We ran hybrid DFT (HSE06) on AgZnSO4F (space group C2/c) and found that its ⟨d⟩ from the Ag site to its 5 NNs is 2.501 angstrom. When Ag3O2 (space group R-3m, No. 166) is calculated with SCAN+rVV10, the calculated band gap is 0.00 eV. We ran DFT (LDA) on Co2Fe6NiPd3 (space group C2/m, No. 12) (remark: doubtful: it includes the strain energy of another functional's geometry) and found that its alloy formation enthalpy from the Cmmm parent compounds Fe2NiPd and Fe2CoPd is 1.185 meV atom⁻¹. We ran PBE0-1/3 on Al2As3Ga (space group P3m1, No. 156) (+1% biaxial strain in the (10-10) plane) and found that its calculated lowest direct band-gap energy E_dir is 3.126 eV. We ran hybrid DFT (HSE06) on B1 PSc and found that its density of states within about 0.2 eV of the Fermi energy is 0.079 states/eV per atom. When P2TeZn (space group R3m, No. 160) is calculated with vdW-DF2 (remark: doubtful: it relaxed to a cell whose proportions differ from the given one's by over 8%), the ΔEf is 0.04 eV/atom. When Al3NP2 (space group Imm2, No. 44) is calculated with PBEsol+D3 (remark: doubtful: the gap is so narrow that the bands may be inverted), the electron effective mass is 0.34 mₑ. When Ba2CuO3 (space group Immm, No. 71) is calculated with MACE-MPA-0 (machine-learned potential), the atomic volume is 17.5 Å³ per atom. We ran DFT (r2SCAN) on CoGa2LaZn (space group I-4m2, No. 119) (remark: without LO-TO splitting) and found that its highest-frequency Γ mode without LO–TO splitting is 216 cm-1. We ran PBEsol+SOC on AuNiZn4 (space group P4/mmm, No. 123) and found that its density of states within about 0.2 eV of the Fermi energy is 0.300 states/eV per atom. When GePdPt (space group P4/nmm, No. 129) is calculated with SevenNet-0 (machine-learned potential), the minimum optical phonon frequency ω_min at the Γ point (imaginary modes negative) is 26.64 cm-1. When CdSe (space group R-3m, No. 166) is calculated with r2SCAN+rVV10 (remark: without LO-TO splitting), the highest-frequency Γ mode without LO–TO splitting is 209 cm-1. We ran hybrid DFT (HSE06) on Cd3MgS2Te2 (space group Cm, No. 8) and found that its calculated lowest direct band-gap energy E_dir is 1.722 eV. When BiInO2Sc (space group I4mm, No. 107) is calculated with MACE-MPA-0 (machine-learned potential), the atomic volume is 18.7 Å³ per atom. We ran vdW-DF-cx on NiSe2 (space group P-3m1, No. 164) (-2.4% biaxial strain in the (0001) plane) (remark: without LO-TO splitting) and found that its highest-frequency Γ mode without LO–TO splitting is 271 cm-1. We ran rev-vdW-DF2 on MgPt3 (space group Cmmm, No. 65) and found that its atomic volume is 15.4 Å³ per atom. As measured, MgPt3 (P4/mmm) has a volume of 14.00 Å³/atom (diffraction).